First-principles data

When a tetragonal Au3InSb2(1 1 0) slab (space group I4/mmm) (11.2 Å thick layer) is calculated with DFT-PBEsol, the work function is 4.60 eV.
We ran optB88-vdW on Ca substituting for La in NaLaFeWO6 (space group P21) (1 in 4) and found that its density of states within about 0.4 eV of the Fermi level is 0.269 states/eV per atom, its spin polarisation near the Fermi level is -99.74 %, its net spin moment of the cell is 17 μB and its largest spin moment on one atom is 3.726 μB.
We ran hybrid DFT (HSE06) on a monoclinic TiMo8(1 0 0) slab (space group C2/m) (12.0 Å thick layer) and found that its density of states within about 0.2 eV of the Fermi level is 0.430 states/eV per atom.
We ran HSE06+D3(BJ) on tin incorporated on the bismuth sublattice (site 3 of 4) in triclinic Bi4Sb2S2Te7 (space group P1) (1/8 substitution) and found that its calculated gap between filled and empty levels is 0.000 eV.
We ran HSE12s on a L21 NbNi2Sn(1 1 0) slab (13.0 Å thick layer) and found that its density of states within about 0.2 eV of the Fermi level is 0.424 states/eV per atom.
We ran MACE-MPA-0 (machine-learned potential) on InPO4 (space group I-4) and found that its volume is 18.6 Å³ per atom. When InPO4 (Cmcm) is measured, the volume is 11.75 Å³/atom (diffraction).
We ran DFT (r2SCAN) on tetragonal MgY2MnB (space group P4/mmm) and found that its elastic Debye temperature is 414.4 K.
We ran DFT (r2SCAN) on a hexagonal HCoOCl(11-20) slab (space group P6_3mc) (8.2 Å thick layer) and found that its largest spin moment on one atom is 2.624 μB.
When a tetragonal Mg2Cd3Se2Te3(1 0 0) slab (space group I-4m2) (8.9 Å thick layer) is calculated with DFT (r2SCAN), the electron affinity is 3.84 eV.
When tetragonal Cs2InCrI2Cl4 (space group I4/mmm) is calculated with DFT (r2SCAN), the hole mass (harmonic mean over directions) is 0.183 m_e and the largest spin moment on one atom is 2.947 μB.
When iodine incorporated on the sulfur sublattice in tetragonal Cu3AsS4 (1/16 substitution) is calculated with TASK, the density of states within about 0.4 eV of the Fermi level is 0.273 states/eV per atom.
We ran DFT (r2SCAN) on tetragonal ZrTa5Nb4 (space group P4/mmm) and found that its calculated band gap is 0.00 eV.
When SrPdNiZn (space group R3m) is calculated with DFT-PBEsol, the volume is 20.2 Å³ per atom.
We ran r2SCAN+D3(BJ) on niobium incorporated on the molybdenum sublattice in tetragonal MoOCl4 (space group I4) (1/4 substitution) and found that its lattice constant a is 8.388 Å, its lattice constant c is 4.019 Å, its mean distance from the doped site to its nearest neighbour is 1.737 Å and its change in volume per atom is 0.978 %.
We ran hybrid DFT (HSE06) on lutetium incorporated on the titanium sublattice in ilmenite NiTiO3 (1/8 substitution) (remark: not the ground state) and found that its calculated widest gap near the Fermi level is 3.361 eV, its calculated gap between filled and empty levels is 0.000 eV, its net spin moment of the cell is 15 μB and its largest spin moment on one atom is 1.709 μB.
We ran DFT (r2SCAN) on aluminum incorporated on the gallium sublattice (next to 3 P) in rhombohedral Ga3B2P3Sb2 (space group R3m) (8.33% Al substitution) and found that its lattice constant a is 3.794 Å, its lattice constant c is 47.21 Å, its mean distance from the doped site to its 3 nearest neighbours is 2.343 Å and its change in volume per atom is 0.128 %.
When Sb substituting for Se in K5CoSeO2 (space group P4/mmm) (1 in 4) is calculated with PBEsol+DMFT, the largest lasting moment of a d shell in the paramagnet is 1.992 μB and the largest instantaneous moment of a d shell is 2.110 μB.
When trigonal YPd2ZnGa2 (space group P-3m1) is calculated with PET-OMat-S (machine-learned potential) (remark: without LO-TO splitting), the highest zone-center phonon is 200 cm⁻¹.
When an orthorhombic Zr2IrPtSi2(1 0 0) slab (space group Pmn2_1) (3.9 Å thick layer) is calculated with r2SCAN+rVV10+SOC, the work function is 4.31 eV.
We ran DFT-PBEsol on a tetragonal CaRu2GeAs(1 0 0) slab (space group I4mm) (6.3 Å thick layer) and found that its density of states within about 0.2 eV of the Fermi level is 0.796 states/eV per atom.
When a tetragonal Nb3Ir4Zn(1 1 0) slab (space group P4/mmm) (10.1 Å thick layer) is calculated with SOGGA, the work function is 4.49 eV.
We ran BEEF-vdW on monoclinic TaNbNi2Al4 (space group Cm) (remark: doubtful: it includes the strain energy of another functional's geometry) and found that its formation energy is -0.25 eV per atom.
We ran hybrid DFT (HSE06) on the (010) surface of Sc5ZrRh6 (space group Cmmm) (20.2 Å film) (remark: doubtful: it includes the strain energy of another functional's geometry) and found that its surface energy is 1.69 J/m².
We ran r2SCAN+rVV10 on a neutral Ga-on-Mn antisite in CuMn4GaSe8 (space group I-4m2) (28-atom cell, from the pure elements) (remark: doubtful: it includes the strain energy of another functional's geometry) and found that its formation energy is 0.71 eV.
When orthorhombic Y9ZnGa2 (space group Cmmm) is calculated with DFT-PBEsol, the density of states within about 0.4 eV of the Fermi level is 1.186 states/eV per atom, the shear modulus (Hill average) is 27.62 GPa, the Young's modulus (Hill average) is 69.80 GPa, the highest zone-centre vibration of the computed cell is 170.1 cm⁻¹, the energy of mixing from Y3Zn and Y3Ga in the P4/mmm structure is -1.443 meV/atom and the Poisson's ratio (Hill average) is 0.264.
We ran DFT-PBEsol on orthorhombic TiTaNi2Al3Si (space group Pmm2) and found that its transverse speed of sound in a polycrystal is 2.894 km/s and its elastic Debye temperature is 401.8 K.
We ran hybrid DFT (HSE06) on a hexagonal Ti6CuTe2(10-10) slab (space group P-62m) (12.2 Å thick layer) and found that its density of states within about 0.2 eV of the Fermi level is 0.709 states/eV per atom.
We ran DFT-PBEsol on tetragonal LiCdPSe4 (space group I-4) and found that its lowest optical phonon at the zone centre (negative if imaginary) is 34.42 cm⁻¹.
When the (100) surface of FeCo5Ni12 (space group Cmmm) (10.4 Å film) is calculated with DFT (r2SCAN), the magnetic moment is 1.14 μB per atom.
We ran TM on monoclinic HfTiMo2N2 (space group Pm) and found that its density of states within about 0.4 eV of the Fermi level is 0.457 states/eV per atom.
When a monoclinic Pd2SeS3(1 0 0) slab (space group P2_1) (17.3 Å thick layer) is calculated with hybrid DFT (HSE06), the ionization energy is 5.77 eV.
We ran HLE17 on carbon incorporated on the nitrogen sublattice (site 2 of 6) in trigonal Ga2AlN3 (space group P3m1) (16.7% C substitution) (remark: doubtful: the moment doesn't fit the electron count, so bands are partly filled on this k-mesh) and found that its net spin moment of the cell is 0.804 μB and its largest spin moment on one atom is 0.455 μB.